First-principles data

Task: estimate the r²SCAN+D4 result for SiSe2 (space group #15).
Answer: average volume per atom 27 Å^3/atom
As measured, SiSe2 (Ibam) has a volume of 28.28 Å³/atom (diffraction).

Task: estimate the DFT (r2SCAN) result for Na2PdPtCuAg (space group #2).
Answer: average volume per atom 18 Å^3/atom